First-principles data

Q: What does r2SCAN+rVV10 give for NbAl (Cmmm, no. 65)?
A: The DOS within ~0.2 eV of E_F is 0.429 states/eV per atom and the average v_F is 5.625 10⁵ m/s.

Q: What does HSE06 give for VZrCN (P4/nmm, no. 129) (at the lattice parameters of VTiCN)?
A: The DOS within ~0.2 eV of E_F is 0.355 states/eV per atom.

Task: estimate the r2SCAN+D3(BJ) result for Ti2CSi (Pmc2_1, no. 26).
Answer: DOS within ~0.2 eV of E_F 0.217 states/eV per atom

Task: estimate the LDA (VWN) result for LiPdAu6 (I4/mmm, no. 139).
Answer: DOS within ~0.2 eV of E_F 0.340 states/eV per atom

Task: estimate the SCAN result for RuCuAl2 (Fm-3m, no. 225).
Answer: DOS within ~0.2 eV of E_F 0.363 states/eV per atom and average v_F 7.594 10⁵ m/s

Task: estimate the rVV10+SOC result for iron monoboride (Cmcm, no. 63) (sheared by +2.25% between the [100] and [001] axes).
Answer: DOS within ~0.2 eV of E_F 0.754 states/eV per atom, max. atomic spin moment m_s 1.494 μB and maximum magnitude of the site-projected orbital moment 0.026 μB
Experimentally, unstrained FeB (Pnma) has an ordered moment of 1.1 μB (for Fe, 4 K, magnetisation).

Q: What does vdW-DF-C09 give for Sc3CuO (Pm-3m, no. 221)?
A: The DOS within ~0.2 eV of E_F is 0.994 states/eV per atom.

Task: estimate the LDA result for Cu3Au-type ScIr3.
Answer: DOS within ~0.2 eV of E_F 0.995 states/eV per atom and average v_F 4.184 10⁵ m/s

Task: estimate the LDA result for CuSc2O (R3m, no. 160) (-3% (0001) biaxial strain).
Answer: DOS within ~0.2 eV of E_F 0.887 states/eV per atom, average v_F 2.286 10⁵ m/s, energy relative to the unstrained structure 18.04 meV/atom and average of the two in-plane principal stresses (tension taken as positive) -7.006 GPa

Q: What does optB88-vdW give for Cu2VS4 (P-42m, no. 111) (+2.4% biaxial (001) strain at constant perpendicular cell length)?
A: The DOS within ~0.2 eV of E_F is 0.820 states/eV per atom, the energy relative to the unstrained structure is 7.778 meV/atom and the average of the two in-plane principal stresses (tension taken as positive) is 2.271 GPa.

Task: estimate the r2SCAN+D3(BJ)+SOC result for WMoRu6 (P-6m2).
Answer: DOS within ~0.2 eV of E_F 0.984 states/eV per atom

Q: What does optB88-vdW give for ZrNb3C4 (Pm-3m)?
A: The DOS within ~0.2 eV of E_F is 0.354 states/eV per atom.